First-principles data

CdMg₂O₃ (Cmcm, no. 63) was studied in mBJ, where its calculated minimum vertical band gap equals 4.414 eV.
Zn₃CdSe₃Te (P3m1, no. 156) was studied in r2SCAN+D4, where its calculated minimum vertical band gap equals 0.279 eV.
Within QSGW, Sn₂ZrS₆ (R3̄, no. 148) is found to have a calculated minimum vertical band gap of 2.211 eV.
Within MS2, In₂ScN₃ (Imm2, no. 44) is found to have a calculated minimum vertical band gap of 1.148 eV.
Al₇NAs₆ (R3m, no. 160) was studied in HSE06, where its calculated minimum vertical band gap equals 0.761 eV.
Within r2SCAN+rVV10, PdTeO₃ (P2₁/m, no. 11) (+0.5% biaxial strain in the (001) plane) is found to have a calculated minimum vertical band gap of 1.155 eV.
BiAlO3 (R-3) was studied in revTPSS, where its calculated minimum vertical band gap equals 3.478 eV.
B₄NP₂As (Pmm2, no. 25) was studied in HSE06, where its calculated minimum vertical band gap equals 1.168 eV.
Within HISS, AlIn₃As₃Sb (R3m, no. 160) is found to have a calculated minimum vertical band gap of 0.408 eV and a hole effective mass (harmonic mean over directions) of 0.143 m_0.
AlB₂N₃ (P3m1, no. 156) was studied in optPBE-vdW, where its calculated minimum vertical band gap equals 4.406 eV.
When CdSe (hexagonal, P63mc) is measured, the band gap is 1.7 eV. Within r2SCAN, cadmium selenide (P3₁21, no. 152) (remark: doubtful: this method may have relaxed the cell to another structure than the given one) is found to have a calculated minimum vertical band gap of 0.929 eV.
Within HSE06, potassium aurate (Cmcm, no. 63) (-0.75% biaxial strain in the (001) plane) is found to have a calculated minimum vertical band gap of 3.719 eV.
AlGaYN₃ (P6₃mc, no. 186) (on the lattice of ScGaAlN3) was studied in HSE06, where its calculated minimum vertical band gap equals 3.829 eV.
In experiments on unstrained MoSe2 (P63/mmc), the smallest direct gap is 1.54 eV (spectroscopic ellipsometry). Within LDA, 3R-molybdenum diselenide (R3m, no. 160) (-1.2% biaxial strain in the (0001) plane) is found to have a calculated minimum vertical band gap of 1.700 eV.
Within PBEsol, RbScTe2 (R-3m) (+1% uniaxial strain along [1-100]) is found to have a calculated minimum vertical band gap of 1.231 eV.
Within HSE06, MoLaN₃ (Pmc2₁, no. 26) (+1.6% uniaxial strain along [010]) is found to have a calculated minimum vertical band gap of 2.335 eV.
SnPb₄S₄Se (R3̄m, no. 166) (-1% biaxial strain in the (0001) plane) was studied in r2SCAN, where its calculated minimum vertical band gap equals 0.360 eV.
Within LDA, BiAuBa₂ (Fm3̄m, no. 225) (on the lattice of Ba2AuSb) is found to have a calculated minimum vertical band gap of 0.628 eV.
Mg4SnS3Se2 (Imm2) was studied in HISS, where its calculated minimum vertical band gap equals 1.961 eV and its hole effective mass (harmonic mean over directions) equals 0.264 m_0.
Experimentally, MoTe2 (P63/mmc) has a smallest direct gap of 1.06 eV (spectroscopic ellipsometry). Within CAM-B3LYP, molybdenum ditelluride (P6̄m2, no. 187) is found to have a calculated minimum vertical band gap of 3.689 eV.
GePbSi₂C₃Sn (Cm, no. 8) was studied in HSE06 (remark: doubtful), where its calculated minimum vertical band gap equals 0.747 eV.
Rb₃ClBr₂ (P3̄m1, no. 164) was studied in HSE06, where its calculated minimum vertical band gap equals 5.508 eV.
Within HISS, Zn₂Be₂S₃Te (Amm2, no. 38) (at 4 GPa) is found to have a calculated minimum vertical band gap of 3.007 eV.
Within r2SCAN, PtGeSe (Pca2₁, no. 29) is found to have a calculated minimum vertical band gap of 1.182 eV.
Within r2SCAN, SnSb₂Te₄ (R3̄m, no. 166) (-1.5% uniaxial strain along [1-100], other dimensions held) is found to have a calculated minimum vertical band gap of 0.356 eV.
InScO3 (R32) was studied in HISS, where its calculated minimum vertical band gap equals 5.674 eV.
Within DD-r2SCANH, SnBa₂I₆ (C2/m, no. 12) is found to have a calculated minimum vertical band gap of 3.923 eV.
Within r2SCAN, MgAgCsTe₂ (I4̄m2, no. 119) (+1.5% uniaxial strain along [100]) is found to have a calculated minimum vertical band gap of 2.165 eV.
Within HSE06, Zn₄MgSe₅ (I4̄m2, no. 119) (-4.5% biaxial strain in the (001) plane) is found to have a calculated minimum vertical band gap of 2.619 eV.
MgCN2 (P63/mmc) (at 3 GPa) was studied in HSE06, where its calculated minimum vertical band gap equals 5.360 eV.
CNH₆F (R3m, no. 160) was studied in PBEsol+D3(BJ), where its calculated minimum vertical band gap equals 6.768 eV.
B3As2Sb (I-4m2) (at 10 GPa) was studied in PBE0, where its calculated minimum vertical band gap equals 2.243 eV.